| Compound | Symmetry | Functional | Mean linear thermal expansion coefficient at 300 K within the full quasi-harmonic approximation (r2SCAN) [×10⁻⁶ K⁻¹] | measured |
|---|---|---|---|---|
| Ag<sub>2</sub>Te | #19 | r2SCAN+rVV10, fully quasi-harmonic | 21.4 | - |
| thortveitite-type Lu<sub>2</sub>Si<sub>2</sub>O<sub>7</sub> | - | r2SCAN, fully quasi-harmonic | 2.1 | linear thermal expansion coefficient 5.4 10⁻⁶/K (polycrystal, 295 to 1523 K, dilatometry up to 1250 °C) |
| double perovskite Cs<sub>2</sub>NaScF<sub>6</sub> | - | r2SCAN, fully quasi-harmonic | 37.9 | - |